## Sr5Mn5O13 (P4/m)
r2SCAN+U results
crystal density: 5.40 g cm⁻³
formation energy ΔE_cp relative to the most competing phases: 4 meV/atom

## C8F8 (I41/a)
HSE06 results
theoretical electronic band gap: 5.55 eV
experimental value: C8F8 (fluorographene): optical gap = 3.1 eV (fluorinated graphene paper, approximate, optical transmission)

## A15 Zr3Sn (Pm-3n), (211) surface
r2SCAN results
vacuum work function: 3.61 eV

## Ni3Ca (R-3m)
r2SCAN results
shear modulus G: 54 GPa
E-modulus: 140 GPa

## FeMn4Ge3 (P-31m)
r2SCAN results
magnetic moment per atom: 1.88 μB/atom
experimental value: Mn0.8Fe0.2Ge0.6 (alloy, P63/mcm): saturation moment per atom = 1.312 μB (Sucksmith balance)

## InCa3P3 (Pnma)
HSE06 results
theoretical minimum vertical gap between the valence and conduction bands: 1.67 eV
theoretical E_g^SOC: 1.66 eV

## Bi4GeTe7 (0001) surface (P-3m1)
r2SCAN+rVV10 results
surface energy: 0.16 J/m^2

## Re2Fe2Ca3O12 (P1)
r2SCAN results
maximum on-site magnetic moment: 3.71 μ_B
μ_0M_s: 0.42 T
magnitude of the spin polarization at the Fermi level: 100 %
ferromagnetic stabilization energy relative to the lowest competing magnetic order: 16 meV per magnetic atom

## MgNi6Si4 (P-6m2), (10-10) surface, no spin
r2SCAN results
surface energy: 1.65 J/m^2

## AlBiO3 (010) surface (Pcca)
r2SCAN results
ionization potential (IP): 4.86 eV

## InGeSe3 (P-31m)
HSE06 results
theoretical minimum vertical gap between the valence and conduction bands: 1.84 eV

## HfSi26C27 (110) surface (F-43m)
r2SCAN results
ionization potential (IP): 5.64 eV